First-principles data

| compound | space group | case | experiment | method | result |
|---|---|---|---|---|---|
| ScInN2 | Pmma | O substituting for N (next to 5 In and 1 Sc), 1 in 16 | - | r2SCAN | cell length a 6.476 Å; length of lattice vector b 3.256 Å; unit cell dimension c 9.113 Å; doped-site bond distance d_avg, averaged over the 6 nearest neighbours 2.352 Å; volumetric strain based on volume per atom 0.026 % |
| antiperovskite AlTi3C | - | As_Al, 14.3% As-doped | - | r2SCAN | cell length a 4.161 Å; doped-site bond distance d_avg, averaged over the 12 nearest neighbours 2.916 Å; volumetric strain based on volume per atom -0.430 % |
| tetragonal intermetallic Ti2WMn3 | P4/mmm | Fe_Mn (8-fold site), 16.7% Fe-doped | - | PBEsol | cell length a 2.942 Å; unit cell dimension c 8.832 Å; doped-site bond distance d_avg, averaged over the 8 nearest neighbours 2.530 Å; volumetric strain based on volume per atom -0.563 % |
| trirutile Bi2MgO6 | - | P_O (site 2 of 2), site fraction 1/24 | - | r2SCAN | cell length a 4.964 Å; unit cell dimension c 10.36 Å; doped-site bond distance d_avg, averaged over the 3 nearest neighbours 1.492 Å; volumetric strain based on volume per atom 11.51 % |
| stannite SnCdCu2Se4 | I-42m | vanadium substitutional on Cu, site fraction 1/8 | - | r2SCAN | cell length a 5.898 Å; unit cell dimension c 11.51 Å; doped-site bond distance d_avg, averaged over the 4 nearest neighbours 2.499 Å; volumetric strain based on volume per atom 1.878 % |
| orthorhombic ordered Sn0.125Ge0.625Si0.25 | Amm2 | As_Si, site fraction 1/8 | - | r2SCAN | cell length a 4.063 Å; length of lattice vector b 8.158 Å; unit cell dimension c 11.51 Å; doped-site bond distance d_avg, averaged over the 4 nearest neighbours 2.565 Å; volumetric strain based on volume per atom 1.307 % |
| monoclinic VInO4 | C2/m | - | a = 10.271, b = 9.403, c = 7.038 Å (powder X-ray diffraction, on the paper's own axes) | r2SCAN | cell length a 10.30 Å; length of lattice vector b 9.429 Å; unit cell dimension c 7.059 Å; ∠(a, c) of the conventional cell 104.8 deg |
| rhombohedral RbYbO2 (rubidium ytterbium oxide) | R-3m | N_O, site fraction 1/14 | - | r2SCAN | cell length a 3.428 Å; unit cell dimension c 19.46 Å; doped-site bond distance d_avg, averaged over the 3 nearest neighbours 2.275 Å; volumetric strain based on volume per atom 0.347 % |
| In2Te | - | (110) film, about 12 Å thick | - | PBEsol | cell length a 6.283 Å; length of lattice vector b 6.827 Å; mean nearest-neighbor separation 2.960 Å; thickness excluding van der Waals radii 11.25 Å |
| rhombohedral ordered In0.375Ga0.5Al0.125N | R3m | Ge_In (site 2 of 3), site fraction 1/9 | - | r2SCAN | cell length a 3.284 Å; unit cell dimension c 65.02 Å; doped-site bond distance d_avg, averaged over the 4 nearest neighbours 1.884 Å; volumetric strain based on volume per atom -1.012 % |
| tetragonal ScCoFeSi2 (scandium cobalt iron silicide) | I-4m2 | - | - | r2SCAN | cell length a 3.812 Å; unit cell dimension c 9.328 Å |
| intermetallic IrNi4 | - | (100)-cut slab, film thickness ~8 Å, {310}-oriented with respect to the parent cubic axes | - | PBEsol | cell length a 3.539 Å; length of lattice vector b 5.609 Å; mean nearest-neighbor separation 2.421 Å; thickness excluding van der Waals radii 7.511 Å |
| cubic BaSnO3 | Pm-3m | - | a = 4.117 Å (cubic), density = 7.24 g/cm³ (cubic, 298 K) | r2SCAN | cell length a 4.136 Å; mass per unit volume 7.138 g/cm³; mean nearest-neighbor separation 2.239 Å; average bond length from Sn to its 6 closest atoms 2.068 Å |
| rhombohedral Ba2BiNbO6 (barium bismuth niobium oxide) | R3 | - | - | PBEsol | cell length a 5.958 Å; unit cell dimension c 16.34 Å |
| TiNbSe | P4/nmm | Br substituting for Se, 1 in 8 | - | r2SCAN+D3(BJ) | cell length a 3.345 Å; unit cell dimension c 9.883 Å; doped-site bond distance d_avg, averaged over the 5 nearest neighbours 2.712 Å; volumetric strain based on volume per atom 0.771 % |
| orthorhombic Na3NpO4 (sodium neptunium oxide) | Fmmm | N_O (site 2 of 3), site fraction 1/16 | - | PBEsol | cell length a 6.587 Å; length of lattice vector b 9.673 Å; unit cell dimension c 13.19 Å; doped-site bond distance d_avg, averaged over the 6 nearest neighbours 2.372 Å; volumetric strain based on volume per atom 0.093 % |
| alpha-Ga2O3 | R-3c | Hg substituting for Ga, 1 in 16 | - | r2SCAN | cell length a 5.034 Å; unit cell dimension c 13.54 Å; doped-site bond distance d_avg, averaged over the 6 nearest neighbours 2.234 Å; volumetric strain based on volume per atom 2.776 % |
| rhombohedral CdCaC2O6 | R-3 | Lu_Ca, site fraction 1/4 | - | r2SCAN | cell length a 4.983 Å; unit cell dimension c 16.75 Å; doped-site bond distance d_avg, averaged over the 6 nearest neighbours 2.233 Å; volumetric strain based on volume per atom 1.155 % |
| NiAs-type ScTe | - | Ti_Sc, site fraction 1/18 | - | r2SCAN | cell length a 4.156 Å; unit cell dimension c 6.872 Å; doped-site bond distance d_avg, averaged over the 6 nearest neighbours 2.923 Å; volumetric strain based on volume per atom -0.356 % |
| D022 NbAl3 | I4/mmm | Fe substituting for Nb, 1 in 9 | - | PBEsol | cell length a 3.819 Å; unit cell dimension c 8.495 Å; doped-site bond distance d_avg, averaged over the 12 nearest neighbours 2.772 Å; volumetric strain based on volume per atom -1.072 % |
| SrSn2Se3 | P-3m1 | As substituting for Se (next to 6 Sn), 1 in 12 | - | r2SCAN | cell length a 4.310 Å; unit cell dimension c 10.62 Å; doped-site bond distance d_avg, averaged over the 6 nearest neighbours 2.941 Å; volumetric strain based on volume per atom -1.300 % |
| tetragonal WGe2 (tungsten germanide) | I4/mmm | Sb_W, site fraction 1/9 | - | r2SCAN | cell length a 3.373 Å; unit cell dimension c 8.317 Å; doped-site bond distance d_avg, averaged over the 10 nearest neighbours 2.887 Å; volumetric strain based on volume per atom 4.721 % |
| quartz (SiO2) | P3221 | Fe_Si, site fraction 1/9 | - | r2SCAN | cell length a 4.930 Å; unit cell dimension c 5.490 Å; doped-site bond distance d_avg, averaged over the 4 nearest neighbours 1.760 Å; volumetric strain based on volume per atom 2.551 % |
| orthorhombic Ba2AuSe (barium gold selenide) | Cmcm | - | - | r2SCAN | cell length a 4.593 Å; length of lattice vector b 25.79 Å; unit cell dimension c 4.805 Å; mass per unit volume 6.425 g/cm³; mean nearest-neighbor separation 3.218 Å; shortest interatomic distance 3.092 Å |
| orthorhombic intermetallic La2Au | Pnma | - | a = 7.506 Å (single crystal, 295 K, single-crystal X-ray diffraction, on the paper's own axes) | r2SCAN | cell length a 7.461 Å; length of lattice vector b 5.183 Å; unit cell dimension c 9.501 Å; mass per unit volume 8.583 g/cm³; mean nearest-neighbor separation 3.058 Å; shortest interatomic distance 3.047 Å |
| tetragonal V5Se4 (vanadium selenide) | I4/m | - | - | r2SCAN | cell length a 9.261 Å; unit cell dimension c 3.344 Å |
| tetragonal intermetallic Hf2CrIn | P4/mmm | Cd_In, site fraction 1/8 | - | r2SCAN | cell length a 3.318 Å; unit cell dimension c 6.884 Å; doped-site bond distance d_avg, averaged over the 14 nearest neighbours 3.182 Å; volumetric strain based on volume per atom -0.088 % |
| triclinic AlIn6P5Sb2 | P1 | - | - | r2SCAN | cell length a 4.254 Å; length of lattice vector b 7.356 Å; unit cell dimension c 12.78 Å |
| BiGaO3 | P21/c | - | - | HSE06 | cell length a 7.267 Å; length of lattice vector b 5.218 Å; unit cell dimension c 8.829 Å; mass per unit volume 7.363 g/cm³; mean nearest-neighbor separation 1.941 Å; ∠(a, c) of the conventional cell 118.3 deg |
| monoclinic SrWO4 (strontium tungsten oxide) | C2/c | Lu_Sr, site fraction 1/4 | - | r2SCAN | cell length a 7.520 Å; length of lattice vector b 11.58 Å; unit cell dimension c 5.318 Å; doped-site bond distance d_avg, averaged over the 8 nearest neighbours 2.371 Å; volumetric strain based on volume per atom -6.196 % |
| AgSn2As3 | Cc | - | - | r2SCAN | cell length a 7.377 Å; length of lattice vector b 12.91 Å; unit cell dimension c 7.398 Å |
| Sc4SbBi3 | P2/c | Pb substituting for Sc (next to 5 Bi and 1 Sb), 4.17% Pb | - | r2SCAN | cell length a 7.359 Å; length of lattice vector b 8.496 Å; unit cell dimension c 7.357 Å; doped-site bond distance d_avg, averaged over the 6 nearest neighbours 3.124 Å; volumetric strain based on volume per atom 1.477 % |